{"formula": "Ni1 Pt1", "sg": "P3m1", "case": "(11-20) surface plane, 8.0 Å thick film", "xc": "DFT-r2SCAN", "net spin moment [μB per atom]": 0.68}
{"formula": "Cr1 N2 Nb2 Ta1", "sg": "P4/nmm", "case": "(1 0 0) surface plane, 7.6 Å thick film", "xc": "DFT-PBEsol", "remark": "doubtful", "work function Φ [eV]": 3.87}
{"formula": "Hg1 Mg1 Te5 Zn3", "sg": "Cm", "case": "neutral magnesium-on-zinc antisite (site 3 of 3), pure-element reservoirs, 30-atom supercell", "xc": "DFT-HSE06", "remark": "doubtful: it includes the strain energy of another functional's geometry", "energy of formation [eV]": -0.80}
{"formula": "P4 Pd2 Sr1", "sg": "I4/mmm", "case": "(1 0 0) surface plane, 13.8 Å thick film", "xc": "DFT-HSE06", "remark": "doubtful", "theoretical smallest direct gap [eV]": 0.628}
{"formula": "VSn3S3Se5", "sg": "Pm", "case": "sheet, 1 layer", "xc": "HSEsol", "largest local magnetic moment (spin contribution) [μB]": 1.185}
{"formula": "Ge2 La1 Rh4", "sg": "P42/mnm", "case": "(1 0 0) surface plane, 11.6 Å thick film", "xc": "r2SCAN+SOC", "work function Φ [eV]": 4.49}
{"formula": "M-type gadolinium orthotantalate", "sg": "C2/c", "case": "rhodium-for-tantalum substitution, 1 of 4 replaced", "xc": "DFT-r2SCAN", "theoretical largest gap near EF [eV]": 0.994, "theoretical HOMO-LUMO gap [eV]": 0.296}
{"formula": "chalcopyrite silver gallium disulfide", "xc": "DFT-HSE06", "theoretical band gap [eV]": 2.27, "measured": "band gap = 2.69 eV (chalcopyrite, 300 K, direct)"}
{"formula": "Ba2 Se3", "sg": "Cmc21", "case": "(0 1 0) surface plane, 4.4 Å thick film", "xc": "HSE12", "theoretical smallest direct gap [eV]": 3.167}
{"formula": "Al5 Pd2 Zr1", "sg": "I4/mmm", "case": "(1 0 0) surface plane, 10.2 Å thick film", "xc": "DFT-r2SCAN", "density of states within about 0.2 eV of the Fermi energy [states/eV per atom]": 0.343}
{"formula": "Ni2Ag2In5Bi", "sg": "P3m1", "case": "(11-20) surface, 9.0 Å film", "xc": "DFT-r2SCAN", "work function Φ [eV]": 4.10}
{"formula": "La1 N3 Ta1 Zr1", "sg": "P21/m", "case": "neutral lanthanum-on-zirconium antisite, 24-atom supercell", "xc": "r2SCAN+SOC", "density of states within about 0.4 eV of the Fermi energy [states/eV per atom]": 0.305}
{"formula": "Ti1 V3", "sg": "P4/nmm", "xc": "SevenNet-l3i5 (machine-learned potential)", "VRH shear modulus G [GPa]": 24.88, "isotropic Young's modulus in the Voigt–Reuss–Hill (VRH) scheme [GPa]": 70.76, "elastic modulus C11 [GPa]": 210.6, "elastic modulus C12 [GPa]": 119.0, "elastic modulus C13 [GPa]": 119.8, "elastic modulus C33 [GPa]": 229.1}
{"formula": "CoCuAl3", "sg": "R3m", "case": "(11-20) surface, 8.2 Å film", "xc": "DFT-PBEsol", "surface energy per unit area [J/m^2]": 1.34}
{"formula": "HfS3", "sg": "P21/m", "case": "Sc substituting for Hf, 1 in 8", "xc": "DFT (LDA)", "theoretical largest gap near EF [eV]": 0.827, "theoretical HOMO-LUMO gap [eV]": 0.000, "measured": "undoped HfS3 (monoclinic P2_1/m, P21/m): band gap = 2.45 eV (single crystal, UV-VIS absorption)"}
{"formula": "C4 Mo1 Ta1 Zr2", "sg": "P1", "case": "scandium-for-tantalum substitution, 1 of 4 replaced", "xc": "DFT-r2SCAN", "density of states within about 0.4 eV of the Fermi energy [states/eV per atom]": 0.342}
{"formula": "CaSn2S3", "sg": "I4/mmm", "xc": "PET-OMAD-S (machine-learned potential)", "remark": "without LO-TO splitting", "ω_max(Γ) [cm⁻¹]": 224}
{"formula": "In1 La12 Sn3", "sg": "P4/mmm", "case": "neutral tin vacancy (site 2 of 2), pure-element reservoirs, 32-atom supercell", "xc": "r2SCAN+D3(BJ)", "remark": "doubtful: it includes the strain energy of another functional's geometry", "energy of formation [eV]": 4.30}
{"formula": "Au3 Pt1", "sg": "R-3m", "case": "(11-20) surface plane, 4.3 Å thick film", "xc": "DFT-r2SCAN", "remark": "doubtful", "density of states within about 0.2 eV of the Fermi energy [states/eV per atom]": 0.709}
{"formula": "Mg1 O2 Sn1", "sg": "Ama2", "xc": "DFT-HSE06", "lattice parameter a [Å]": 8.141, "cell length b [Å]": 7.315, "unit cell dimension c [Å]": 9.336}
{"formula": "Hf4 Pd1 Sb1 Ti2", "sg": "Pm", "xc": "WC", "remark": "doubtful: it includes the strain energy of another functional's geometry", "mixing energy relative to Ti6PdSb and Hf6PdSb in the Pm-3 structure [meV atom⁻¹]": 18.03}
{"formula": "cubic magnesium dioxide", "case": "yttrium-for-magnesium substitution, 1 of 16 replaced", "xc": "MN15-L", "cell spin magnetic moment [μB]": 1, "largest local magnetic moment (spin contribution) [μB]": 0.103}
{"formula": "Co2 Ga1 Y2", "sg": "P4/mbm", "xc": "DFT-r2SCAN", "remark": "doubtful: it relaxed to a cell whose proportions differ from the given one's by over 8%", "net spin moment [μB per atom]": 0.42}
{"formula": "Ga3 N2 P1", "sg": "Cmc21", "case": "(1 1 0) surface plane, 10.2 Å thick film", "xc": "DFT-r2SCAN", "valence band maximum below the vacuum level [eV]": 5.96}
{"formula": "Mo1 Ti5 Zn4", "sg": "P4/mmm", "case": "(1 1 0) surface plane, 6.7 Å thick film", "xc": "SevenNet-l3i5 (machine-learned potential)", "surface energy per unit area [J/m^2]": 1.45}
{"formula": "Au1 Ba8 Cu3 Ir4", "sg": "R3m", "xc": "optPBE-vdW", "remark": "doubtful: it includes the strain energy of another functional's geometry", "formation energy per atom [eV/atom]": -0.26}
{"formula": "Pd4 Pt1 Ru1 Sc8 Zn2", "sg": "C2/m", "xc": "DFT-r2SCAN", "average volume per atom [Å^3/atom]": 17.8}
{"formula": "strontium nickelate", "sg": "R-3m", "xc": "DFT-r2SCAN", "theoretical band gap [eV]": 0.00}
{"formula": "C1 In2 Ti4", "sg": "I41/amd", "xc": "PET-OMat-S (machine-learned potential)", "average volume per atom [Å^3/atom]": 16.5}
{"formula": "S6 Sn1 Ti1 V1", "sg": "R3", "case": "ultrathin sheet, 2-layer stack", "xc": "r2SCAN+D3(BJ)", "remark": "doubtful: the cells may differ in a second way, such as a distortion that only some of them made, so their differences needn't come from the stated change", "work function Φ [eV]": 5.91}
{"formula": "face-centered cubic elemental ruthenium", "case": "(1 1 0) surface plane, 8.0 Å thick film", "xc": "DFT-PBEsol", "work function Φ [eV]": 4.38, "measured": "Ru (hexagonal close packed, P63/mmc): work function = 4.71 eV"}
{"formula": "Pd1 Rh2", "sg": "I4/mmm", "xc": "DFT-PBEsol", "bulk modulus B0 [GPa]": 258}